Simulation summary

formula	symmetry	theory	result	measured
Sr2ScSn2	Cmmm	PBE	magnetic moment per atom 0.00 μ_B/atom	-
F–Si–O–Si–CH3 dimers at +1% strain	-	PBE	energy cost of strain and steric crowding 0.02 eV per dimer; E_ion 4.91 eV	-
CaBeO₂	I4̄2d	r²SCAN	mean atomic volume 10.1 Å³ per atom	-
Y₅Pd₂Cd	I4/mcm	r²SCAN	volumetric mass density 6.14 g/cm³; energy above the convex hull of competing phases 28 meV per atom; cohesive energy of the solid 4.29 eV per atom; D(EF) 0.99 per eV per atom	-
SH/Si(111)	-	VASP (PBE)	surface grafting energy -0.355 eV per site	-
perovskite-type ScRh₃B	-	r²SCAN	volumetric mass density 8.84 g/cm³; energy above the convex hull of competing phases -30 meV per atom; cohesive energy of the solid 6.11 eV per atom; D(EF) 0.68 per eV per atom	-
Ti₃As₂S₆	R3̄m	r²SCAN	magnetic moment per atom 0.00 μ_B/atom	-
Zr₂CuSb₃(001) slab	P4̄m2	r²SCAN	specific surface energy 0.68 J/m^2	-
HgSO₄	Cmcm	r²SCAN+rVV10	mean atomic volume 13.3 Å³ per atom	HgSO4 (Pmn21): volume 12.59 Å³/atom (diffraction)
BaSm2PdO5	P4/mbm	r²SCAN	mean atomic volume 14.6 Å³ per atom	volume 14.52 Å³/atom (diffraction)
CaPd6Sn	Fm-3m	r²SCAN	calculated energy gap 0.00 eV	-
RbPd2P2	I4/mmm	PBE	magnetic moment per atom 0.00 μ_B/atom	-
Si: silicon with 1 B added and 3 Si removed, in charge state −2, structure b1f721	-	our DFT code (PBEsol)	E − E_start 0.11 eV	-
CsLaTiO₄	Pnma	r²SCAN	volumetric mass density 5.42 g/cm³; energy above the convex hull of competing phases 81 meV per atom; cohesive energy of the solid 6.09 eV per atom	-
SnMe(NMe2)2(NHiPr), 100 °C	-	B3LYP-D3(BJ) saddle energies with OrbMol vibrations in transition-state theory and a hole-coating simulation	log₁₀ of the exposure P·t required to coat the hole, in Pa·s 1.48; base-10 logarithm of the coverage fraction on the slower surface -3.29	-
ThO	Fm3̄m	HSE06	calculated energy gap 0.00 eV	-
Ba3Nd8HgPd4O20	I4/m	r²SCAN	volumetric mass density 7.75 g/cm³; energy above the convex hull of competing phases 34 meV per atom	-
VO₂(NO₃)	P2₁/m	HSE06	calculated direct band gap 3.10 eV	-
crystal of SnO grown at anion share 1 and a temperature of 250 °C, with potassium doping of 10^19.7 per cm³	-	VASP (PBEsol with hybrid band edges)	log10 of the free hole concentration p in cm⁻³ 19.61; log10 of the compensating charge density in cm⁻³ 15.23	-
Al2O3: α-Al2O3 with 4 N added and 2 O removed, in charge state −2, structure 2a3b9c	-	our DFT code (PBEsol)	E − E_start -0.68 eV	-
Mg₇(HPO₄)₄(PO₄)₂	P1̄	r²SCAN	magnetic moment per atom 0.00 μ_B/atom	-
Ca3Be4Zn2As6	P-3m1	r²SCAN+rVV10	mean atomic volume 18.6 Å³ per atom	-
K2NiAs2	Cmcm	HSE06	calculated direct band gap 1.40 eV	-
TcO₃F	Cmc2₁	r²SCAN+rVV10	magnetic moment per atom 0.00 μ_B/atom	-